DFT results

HgPbSe2 [R3m, no. 160] was studied in PBE+D3(BJ), where its mean electron effective mass equals 0.99 electron masses. Within HSEsol, Rb2S3 [Cmc21] (on the lattice of K2S3) is found to have a theoretical smallest direct gap of 2.414 eV. CsAlCrO4 [Imm2] was studied in PBE+U, where its volume equals 19 Å³ per atom. Within PET-OMat-S (machine-learned potential), NbS4V [P2/m, no. 10] is found to have a volume of 19 Å³ per atom. MoSi6W2 [C2/m, no. 12] (+1.5% uniaxial strain along [100], other dimensions held) was studied in DFT (PBEsol), where its density of states within about 0.2 eV of the Fermi level equals 0.096 states/eV per atom, its energy relative to the unstrained cell equals 4.777 meV/atom and its uniaxial stress, positive in tension equals 7.615 GPa. Within r²SCAN+rVV10, Cs2PdI6 [I4/mmm] is found to have a volume of 40 Å³ per atom. Within MACE-MPA-0 (machine-learned potential), AlAsInP [Pmm2, no. 25] (-1.5% biaxial strain in the (001) plane) is found to have an energy relative to the unstrained cell of 2.913 meV/atom and a mean in-plane stress, positive in tension of -1.287 GPa. C5Si4Sn [R3m, no. 160] was studied in revPBE, where its hole mass (harmonic mean over directions) equals 0.612 m_e. Co2O4Ru [Imma, no. 74] was studied in DFT (PBE), where its theoretical band gap equals 0.0 eV. Experiment gives unstrained PbTe (Fm-3m) an electronic permittivity of 32.8 and a refractive index of 5.8. Within DFT-LDA, rock-salt PbTe [Fm-3m] (-1.5% biaxial strain in the (110) plane, other dimensions held) (remark: doubtful) is found to have a mean electronic relative permittivity of 29.88 and a long-wavelength refractive index (mean over directions) of 5.466. GaIn3N4 [Cm, no. 8] (-2.4% biaxial strain in the (001) plane) was studied in DFT (PBE), where its volume equals 15 Å³ per atom. Within DFT (PBE), Pt4Sn3Zn3 [P2/m, no. 10] is found to have a mean distance from the Sn site to its first shell of neighbours of 2.952 Å.